Crystal, Space group, Case, Method, Remark, Result, observed
HfSnO4, P4/mmm, at 12 GPa, DFT (r2SCAN), -, calculated band gap 1.62 eV, -
GeMoCS, #187, -, MACE-MPA-0 (machine-learned potential), without LO-TO splitting, top optical phonon 423 cm⁻¹, -
NaIrSi3, #107, -, DFT (PBE), -, volume 17.1 Å³ per atom, -
bcc tantalum metal, -, -, TPSS, -, volume 17.9 Å³ per atom, volume 18.06 Å³/atom (diffraction)
Ga2Al2N3As, Cm, +1% biaxial strain in the (010) plane, DFT (LDA), -, calculated band gap 0.00 eV, -
Ni3Cu2Al5, P4/mmm, +3% uniaxial strain along [110], PET-OMat-S (machine-learned potential), -, "energy relative to the unstrained cell 5.469 meV/atom; uniaxial stress, positive in tension 4.697 GPa", -
GaAlSb2, Cm, -2% biaxial strain in the (001) plane, DFT (PBE), -, longest distance from Al to its first shell of neighbours 2.939 Å; strain normal to the (001) plane 1.553 %, -
ordered Sn0.5Si0.5O2, #65, "(001) biaxial strain, ε = -0.5%", DFT (LDA), without LO-TO splitting, top optical phonon 853 cm⁻¹, -
TiCu, #187, under 7.5 GPa, revPBE, -, volume 14.0 Å³ per atom, TiCu (P4/mmm) at ambient pressure: volume 14.08 Å³/atom (diffraction)
CdI2-type hafnium disulphide, -, uniaxial [1-100] strain of +2%, r²SCAN+D3(BJ)-ATM, -, static permittivity 25.8, "unstrained HfS2 (CdI2 type, P-3m1): static permittivity 20.5 (in the basal plane, 298 K, from oscillator fit to reflectance, infrared reflectance)"
SiGe2N4, P21/m, +2.25% shear strain between [001] and [010], DFT (PBEsol), -, hole mass (harmonic mean over directions) 1.311 m_e; energy relative to the unstrained cell 1.328 meV/atom; shear stress 1.608 GPa, -
Cs2Sc2SO3, #166, -, DFT (PBE), -, mean electron mass 0.41 electron masses, -
rock salt cesium fluoride, #225, -, DFT (r2SCAN), -, mean electron mass 0.42 electron masses, -
VNbCN, #160, -, DFT (PBE), -, energy of formation -0.78 eV per atom, -
GeSb2Se2Te2, #166, -, DFT (LDA), doubtful, density of states within about 0.2 eV of the Fermi level 0.082 states/eV per atom, -
Ta3Ni3GeSi2, #189, under 12 GPa, DFT (PBEsol), -, density of states within about 0.2 eV of the Fermi level 0.736 states/eV per atom, -
MgZnSiO4, #12, uniaxial [010] strain of -3%, DFT (PBE), -, mean electron mass 0.37 electron masses, -
sigma-nickel diphosphate, -, "(001) biaxial strain, ε = +2%", DFT (PBEsol), not the ground state, net moment 0.36 μB per atom, -
Zn3SSe2, P-3m1, at 3 GPa, DFT (PBE), -, volume 17.8 Å³ per atom, -
TiIr3O8, P2/m, +3% uniaxial strain along [001], DFT (LDA), -, longest distance from Ti to its first shell of neighbours 1.971 Å; mean transverse strain -1.347 %, -
ordered Mg0.5Cd0.5Te, #160, -, DFT (LDA), -, hole mass (harmonic mean over directions) 0.247 m_e, -
Zr3C2N, #162, -, PET-OMat-S (machine-learned potential), -, shear modulus (Hill average) 139.6 GPa; Young's modulus (Hill average) 346.1 GPa; energy relative to the P6322 order -0.020 meV/atom, -
CuScW2O8, P2, -, DFT (PBEsol), doubtful, hole mass (harmonic mean over directions) 2.130 m_e, -
CoNiCu2, P4mm, -, DFT (PBEsol), -, lattice constant a 2.476 Å; lattice constant c 7.076 Å; density 9.369 g/cm³; mean distance to the nearest neighbour 2.441 Å, -